DFT results

Al1 Au1 S2 (P42/m) by HSE06+BSE → binding energy E_b of the lowest-energy direct exciton 1.075 eV, lowest bright exciton energy 4.132 eV, index of refraction at 589 nm (excitons included) 2.217
Ba2 La1 Nb1 O6 (C2/m), +4.5% shear, axes [010] and [100] by HSE06+BSE (remark: doubtful) → binding energy E_b of the lowest-energy direct exciton 0.647 eV, lowest bright exciton energy 4.289 eV, index of refraction at 589 nm (excitons included) 2.233
theta-aluminum oxide, uniaxial strain ε = +1.2% along [100] by HSE06+BSE → binding energy E_b of the lowest-energy direct exciton 0.552 eV, lowest bright exciton energy 6.257 eV, index of refraction at 589 nm (excitons included) 1.773 [measured: unstrained Al2O3 (R-3c): exciton binding 0.13 eV (from a model of the critical points, by vacuum ultraviolet spectroscopy); unstrained Al2O3 (phase not stated): refractive index 1.76 (mean index)]
cubic CaZrO3 (Pm-3m) by HSE06+BSE → binding energy E_b of the lowest-energy direct exciton 0.444 eV, lowest bright exciton energy 4.791 eV, index of refraction at 589 nm (excitons included) 2.109 [measured: CaZrO3 (orthorhombic perovskite, Pnma): refractive index 2.06 (at 589 nm, greatest principal value)]